Benchmark for monoclinic WP2

### Volume
| source | value | notes |
|---|---|---|
| measured | 14.60 Å³/atom | diffraction |
| PBEsol | 14.44 Å³/atom | calculated |
| PET-OMat-S (machine-learned potential) | 14.92 Å³/atom | calculated |
| rMS-RPBEl | 14.59 Å³/atom | calculated |
| rev-vdW-DF2 | 14.78 Å³/atom | calculated |
| BEEF-vdW | 14.83 Å³/atom | calculated |
| r²SCAN+SOC | 14.7 Å³/atom | calculated |
| r2SCAN | 14.7 Å³/atom | calculated |
| PBE | 14.85 Å³/atom | calculated |
| CHGNet 0.3.0 (machine-learned potential) | 14.92 Å³/atom | calculated |
| SevenNet-0 (machine-learned potential) | 14.88 Å³/atom | calculated |
| LDA | 14.22 Å³/atom | calculated |
| HSE06 | 14.45 Å³/atom | calculated |
| SG4 | 14.33 Å³/atom | calculated |
| PET-MAD-S 1.6 (machine-learned potential) | 14.69 Å³/atom | calculated |

### Highest zone-center phonon (calculated without LO-TO splitting)
| source | value | notes |
|---|---|---|
| measured | 508 cm⁻¹ | single crystal, Raman scattering |
| PET-OMat-S (machine-learned potential) | 460.1 cm⁻¹ | calculated |
| PBEsol | 489.6 cm⁻¹ | calculated |
| PET-OMAD-S (machine-learned potential) | 471 cm⁻¹ | calculated |
| PET-MAD-S 1.6 (machine-learned potential) | 436.8 cm⁻¹ | calculated |
| r2SCAN | 482.3 cm⁻¹ | calculated |

### Density
| source | value | notes |
|---|---|---|
| measured | 9.3 g/cm³ | α |
| PBEsol | 9.42 g/cm³ | calculated |
| r²SCANh | 9.35 g/cm³ | calculated |
| PBE | 9.162 g/cm³ | calculated |
| r2SCAN | 9.252 g/cm³ | calculated |